{"compound": "SbTaCl8", "space_group": "Cmmm", "system": "at 2 GPa", "method": "optB88-vdW", "calculated Eg [eV]": 1.2}
{"compound": "Sr₂InTaO₆", "space_group": "P2₁/c, No. 14", "experimental value": "band gap 3.84 eV (powder, diffuse reflectance)", "method": "PBEsol", "calculated Eg [eV]": 4.1}
{"compound": "Ga₂AlAs₃", "space_group": "P3m1, No. 156", "system": "uniaxial [11-20] strain of +1%", "method": "HSE06", "calculated Eg [eV]": 1.5}
{"compound": "BaSrHf₂O₆", "space_group": "Imm2, No. 44", "system": "+1.12% shear deformation between [100] and [010]", "method": "r2SCAN", "calculated Eg [eV]": 4.4}
{"compound": "h-BN", "space_group": "P63/mmc", "system": "-3% uniaxial strain along [1-100], other dimensions held", "experimental value": "unstrained BN (hexagonal, P63/mmc): band gap 6.4 eV (approximate)", "method": "HSE06@PBE", "calculated Eg [eV]": 4.9}
{"compound": "CoCuAl2", "space_group": "P4/mmm", "system": "+1.5% uniaxial strain along [100]", "method": "LDA", "calculated Eg [eV]": 0.0}
{"compound": "PdAuSn₆Bi₂", "space_group": "P2, No. 3", "system": "-1.2% equibiaxial strain in (100)", "method": "LAK", "calculated Eg [eV]": 0.0}
{"compound": "alpha-germanium(II) selenide", "system": "uniaxial [001] strain of -3%", "experimental value": "unstrained GeSe (Pnma): band gap 1.0 eV (single crystal, optical absorption)", "method": "GW (G₀W₀@PBEsol)", "calculated Eg [eV]": 0.6}
{"compound": "Sn3SiO8", "space_group": "C2/m", "system": "+1% biaxial strain in the (001) plane", "method": "HSE06@PBE", "calculated Eg [eV]": 3.1}
{"compound": "InGa₃P₄", "space_group": "R3m, No. 160", "system": "+1.6% equibiaxial strain in (11-20)", "method": "PBEsol", "calculated Eg [eV]": 0.8}
{"compound": "GaBAsSb", "space_group": "R3m", "system": "on the lattice of InBAsSb", "method": "LDA", "calculated Eg [eV]": 0.0}
{"compound": "Na₃CuO₃", "space_group": "P4₂/mnm, No. 136", "system": "+0.75% equibiaxial strain in (110)", "method": "B3LYP", "calculated Eg [eV]": 3.0}
{"compound": "BiSb₃Se₂Te₄", "space_group": "R3m, No. 160", "method": "HSE06", "calculated Eg [eV]": 0.3}
{"compound": "rock salt strontium monoxide", "space_group": "Fm-3m, No. 225", "experimental value": "band gap 5.8 eV", "method": "GW (G₀W₀@PBE)", "calculated Eg [eV]": 4.9}
{"compound": "TiSiC2", "space_group": "R3m", "system": "on the lattice of HfSiC2", "method": "PBE0", "calculated Eg [eV]": 2.7}
{"compound": "Y₃ReO₈", "space_group": "Cmcm, No. 63", "method": "PBEsol0", "calculated Eg [eV]": 3.5}
{"compound": "cubic strontium tin oxide", "experimental value": "SrSnO3 (Pnma): band gap 4.16 eV", "method": "WC", "calculated Eg [eV]": 1.3}
{"compound": "SnSiO₄", "space_group": "P2, No. 3", "system": "uniaxial [010] strain of +2%, laterally clamped", "method": "PBEsol", "calculated Eg [eV]": 2.2}
{"compound": "rock-salt LaN", "space_group": "Fm-3m", "system": "+3% shear strain between [110] and [001]", "method": "LDA", "calculated Eg [eV]": 0.0}
{"compound": "ZnHgI4", "space_group": "P-4m2", "system": "+1.2% biaxial strain in the (001) plane", "method": "HSE06@PBE", "calculated Eg [eV]": 2.4}
{"compound": "tungsten monophosphide", "space_group": "P-6m2, No. 187", "system": "uniaxial [11-20] strain of -1%", "experimental value": "unstrained WP (Pnma): band gap 0 eV (a metal, no gap)", "method": "PBE", "calculated Eg [eV]": 0.0}
{"compound": "Ru4Ge3Sn", "space_group": "R3", "method": "HSE06", "remark": "doubtful: the step to a band edge, which was taken from another method's bands, may not hold here", "calculated Eg [eV]": 0.4}
{"compound": "gallium monoarsenide", "experimental value": "band gap 1.43 eV (bulk)", "method": "B3LYP", "calculated Eg [eV]": 1.6}
{"compound": "monoclinic strontium zinc tungstate", "system": "+1% equibiaxial strain in (001)", "method": "HSE06@PBE", "remark": "doubtful: the step to a band edge, which was taken from another method's bands, may not hold here", "calculated Eg [eV]": 4.9}